Calculations on monoclinic Sn3S2Se4 (Cm) with PET-OMat-S+D3(BJ) (machine-learned potential) yield a VRH shear modulus G of 18.39 GPa, a Hill Young's modulus EH of 46.81 GPa and a Voigt-Reuss-Hill Poisson ratio ν_VRH of 0.273.
Calculations on RbZnP (P63/mmc) with PET-OMat-S+D3(BJ) (machine-learned potential) yield a VRH shear modulus G of 24.33 GPa, a Hill Young's modulus EH of 60.17 GPa, a C11 of 102.2 GPa, a C12 of 29.85 GPa, a C13 of 11.92 GPa and a C33 of 53.53 GPa.
Calculations on rhombohedral Ca2CuO2I (R-3m) with PET-OMAD-S+D3(BJ) (machine-learned potential) yield a VRH shear modulus G of 27.71 GPa, a Hill Young's modulus EH of 71.99 GPa, a C11 of 103.5 GPa, a C12 of 41.43 GPa, a C13 of 31.73 GPa and a C33 of 120.8 GPa.
Calculations on trigonal V4Au2CN (P-3m1) with PET-OMAD-S (machine-learned potential) yield a VRH shear modulus G of 84.13 GPa, a Hill Young's modulus EH of 221.2 GPa, a C11 of 303.9 GPa, a C12 of 136.8 GPa, a C13 of 146.7 GPa and a C33 of 321.5 GPa.
Calculations on monoclinic Cs2BaCaZnSe4 (Cm) with DFT (PBEsol) yield a VRH shear modulus G of 9.50 GPa, a Hill Young's modulus EH of 24.26 GPa, a maximum zone-centre phonon frequency ω_max of the modelled cell of 259.6 cm⁻¹, a ΔH_mix relative to Cs2BaZn2Se4 (C2/m) and Cs2BaCa2Se4 (C2/m) of 6.326 meV per atom, a Voigt-Reuss-Hill Poisson ratio ν_VRH of 0.277 and a longitudinal sound velocity vl (polycrystalline) of 2.660 km s⁻¹.
With PET-MAD-S 1.6 (machine-learned potential), we obtain for Cd7S2Te5 (R3m) a VRH shear modulus G of 13.46 GPa, a Hill Young's modulus EH of 36.48 GPa, a C11 of 63.34 GPa, a C12 of 31.44 GPa, a C13 of 29.34 GPa and a C33 of 71.75 GPa.
Calculations on monoclinic MgTiO3 (C2/m) with PET-OMAD-S (machine-learned potential) yield a VRH shear modulus G of 60.31 GPa, a Hill Young's modulus EH of 154.9 GPa, a Voigt-Reuss-Hill Poisson ratio ν_VRH of 0.284, a longitudinal sound velocity vl (polycrystalline) of 7.568 km s⁻¹, a transverse wave speed cT in a polycrystalline solid of 4.156 km s⁻¹ and an elastic Debye temperature θD of 612.3 K. In experiments on MgTiO3 (R-3), the Debye temperature is 687 K (from elastic constants, from the density and sound velocities measured by Liebermann). In experiments on MgTiO3 (ilmenite structure, R-3), the longitudinal speed of sound is 8.38 km/s (polycrystal) and the transverse speed of sound is 4.49 km/s (polycrystal).
With DFT (PBEsol), we obtain for ZrPtSn (F-43m) a VRH shear modulus G of 69.01 GPa, a Hill Young's modulus EH of 179.3 GPa, a C11 of 227.9 GPa, a C12 of 108.9 GPa and a C44 of 76.16 GPa.
Calculations on trigonal Ga2Al4P3Sb3 (P3m1) with PET-MAD-S 1.6 (machine-learned potential) yield a VRH shear modulus G of 34.15 GPa, a Hill Young's modulus EH of 86.46 GPa, a C11 of 105.4 GPa, a C12 of 40.60 GPa, a C13 of 30.86 GPa and a C33 of 140.4 GPa.
With SevenNet-l3i5 (machine-learned potential), we obtain for monoclinic K2ZnPbO4 (P2/m) a VRH shear modulus G of 26.09 GPa, a Hill Young's modulus EH of 69.76 GPa, a Voigt-Reuss-Hill Poisson ratio ν_VRH of 0.337, a longitudinal sound velocity vl (polycrystalline) of 4.293 km s⁻¹, a transverse wave speed cT in a polycrystalline solid of 2.129 km s⁻¹ and an elastic Debye temperature θD of 288.7 K.
Calculations on ZnSiO3 (Amm2) with MACE-MPA-0+D3(BJ) (machine-learned potential) yield a VRH shear modulus G of 44.58 GPa, a Hill Young's modulus EH of 117.0 GPa, a Voigt-Reuss-Hill Poisson ratio ν_VRH of 0.312, a longitudinal sound velocity vl (polycrystalline) of 6.775 km s⁻¹, a transverse wave speed cT in a polycrystalline solid of 3.542 km s⁻¹ and an elastic Debye temperature θD of 498.9 K.
Calculations on cubic BaSrZn (F-43m) with PET-MAD-S 1.6 (machine-learned potential) yield a VRH shear modulus G of 3.45 GPa, a Hill Young's modulus EH of 9.34 GPa, a C11 of 28.47 GPa, a C12 of 1.96 GPa, a C44 of 0.72 GPa and a Voigt-Reuss-Hill Poisson ratio ν_VRH of 0.356.
Calculations on Ni3Au3Ag2 (Fmm2) with EAM (force field) yield a VRH shear modulus G of 33.90 GPa, a Hill Young's modulus EH of 94.30 GPa, a maximum zone-centre phonon frequency ω_max of the modelled cell of 212.8 cm⁻¹, a ΔH_mix relative to Au3Ag (Pmm2) and Ni3Ag (Pmm2) of -37.77 meV per atom, a Voigt-Reuss-Hill Poisson ratio ν_VRH of 0.391 and a longitudinal sound velocity vl (polycrystalline) of 3.730 km s⁻¹.
Calculations on monoclinic MoIrCuAl3 (P2/m) with SevenNet-0 (machine-learned potential) yield a VRH shear modulus G of 44.09 GPa, a Hill Young's modulus EH of 118.7 GPa, a Voigt-Reuss-Hill Poisson ratio ν_VRH of 0.346, a longitudinal sound velocity vl (polycrystalline) of 5.160 km s⁻¹, a transverse wave speed cT in a polycrystalline solid of 2.505 km s⁻¹ and an elastic Debye temperature θD of 325.7 K.
Calculations on SrMg2SbBi (P3m1) with PET-OMAD-S (machine-learned potential) yield a VRH shear modulus G of 22.62 GPa, a Hill Young's modulus EH of 56.05 GPa, a C11 of 66.94 GPa, a C12 of 21.97 GPa, a C13 of 22.31 GPa and a C33 of 55.68 GPa.
With DFT (PBEsol), we obtain for cubic Sr6SnGeNF (F-43m) a VRH shear modulus G of 33.38 GPa, a Hill Young's modulus EH of 78.93 GPa, a C11 of 86.38 GPa, a C12 of 18.95 GPa, a C44 of 33.15 GPa and a Voigt-Reuss-Hill Poisson ratio ν_VRH of 0.182.
With MACE-MPA-0 (machine-learned potential), we obtain for rhombohedral LiAl2NbO6 (R3) a VRH shear modulus G of 71.75 GPa, a Hill Young's modulus EH of 183.6 GPa, a C11 of 279.4 GPa, a C12 of 124.5 GPa, a C13 of 57.28 GPa and a C33 of 232.1 GPa.
Calculations on hexagonal TaZrN2 (P-62m) with PET-OMAD-S (machine-learned potential) yield a VRH shear modulus G of 163.6 GPa, a Hill Young's modulus EH of 409.1 GPa, a C11 of 485.1 GPa, a C12 of 146.2 GPa, a C13 of 144.1 GPa and a C33 of 634.0 GPa.
Calculations on monoclinic Ag4SiGeS6 (Cm) with PET-MAD-S 1.6 (machine-learned potential) yield a VRH shear modulus G of 10.02 GPa, a Hill Young's modulus EH of 28.30 GPa, a maximum zone-centre phonon frequency ω_max of the modelled cell of 558.9 cm⁻¹, a ΔH_mix relative to Ag2GeS3 (Imm2) and Ag2SiS3 (Imm2) of -1.454 meV per atom, a Voigt-Reuss-Hill Poisson ratio ν_VRH of 0.411 and a longitudinal sound velocity vl (polycrystalline) of 3.801 km s⁻¹.
With SevenNet-0 (machine-learned potential), we obtain for tetragonal KNaAl2Si2 (P4mm) a VRH shear modulus G of 12.98 GPa, a Hill Young's modulus EH of 32.52 GPa, a C11 of 55.27 GPa, a C12 of 16.58 GPa, a C13 of 14.70 GPa and a C33 of 20.18 GPa.
With r2SCAN meta-GGA, we obtain for Ga3BNP3 (Amm2) a VRH shear modulus G of 82.32 GPa, a Hill Young's modulus EH of 200.9 GPa, a Voigt-Reuss-Hill Poisson ratio ν_VRH of 0.220, an empirically estimated Vickers hardness of 12.43 GPa, a longitudinal sound velocity vl (polycrystalline) of 7.274 km s⁻¹ and a transverse wave speed cT in a polycrystalline solid of 4.356 km s⁻¹.
Calculations on wurtzite GaN with PET-OMAD-S (machine-learned potential) yield a VRH shear modulus G of 102.4 GPa, a Hill Young's modulus EH of 258.8 GPa, a C11 of 333.6 GPa, a C12 of 130.1 GPa, a C13 of 86.35 GPa and a C33 of 366.8 GPa. Experiment gives it a shear modulus of 123 GPa (isotropic average of measured elastic constants), a Young's modulus of 323 GPa (single crystal, 298 K), a C11 of 373 GPa (wurtzite, single crystal, GaN substrate), a C12 of 145 GPa (single crystal, 300 K), a C13 of 106 GPa (wurtzite) and a C33 of 398 GPa (single crystal, 300 K).
Calculations on Y2AgSn (Amm2) with MACE-MPA-0 (machine-learned potential) yield a VRH shear modulus G of 22.51 GPa, a Hill Young's modulus EH of 59.27 GPa, a Voigt-Reuss-Hill Poisson ratio ν_VRH of 0.316, a longitudinal sound velocity vl (polycrystalline) of 3.662 km s⁻¹, a transverse wave speed cT in a polycrystalline solid of 1.897 km s⁻¹ and an elastic Debye temperature θD of 211.2 K.
With SevenNet-l3i5 (machine-learned potential), we obtain for tetragonal Ta4BN (I-4m2) a VRH shear modulus G of 74.68 GPa, a Hill Young's modulus EH of 201.6 GPa, a C11 of 386.3 GPa, a C12 of 144.2 GPa, a C13 of 154.6 GPa and a C33 of 334.2 GPa.
Calculations on monoclinic K4Pb2Bi3Sb (Cm) with PET-MAD-S 1.6 (machine-learned potential) yield a VRH shear modulus G of 5.99 GPa, a Hill Young's modulus EH of 15.53 GPa, a maximum zone-centre phonon frequency ω_max of the modelled cell of 137.9 cm⁻¹, a ΔH_mix relative to K2PbSb2 (Ibam) and K2PbBi2 (Ibam) of 0.383 meV per atom, a Voigt-Reuss-Hill Poisson ratio ν_VRH of 0.297 and a longitudinal sound velocity vl (polycrystalline) of 2.048 km s⁻¹.
With MACE-MPA-0 (machine-learned potential), we obtain for monoclinic ordered ZrTe0.75S0.25 (Pm) a VRH shear modulus G of 43.39 GPa, a Hill Young's modulus EH of 112.8 GPa, a maximum zone-centre phonon frequency ω_max of the modelled cell of 248.4 cm⁻¹, a Voigt-Reuss-Hill Poisson ratio ν_VRH of 0.300, a longitudinal sound velocity vl (polycrystalline) of 4.659 km s⁻¹ and a transverse wave speed cT in a polycrystalline solid of 2.491 km s⁻¹.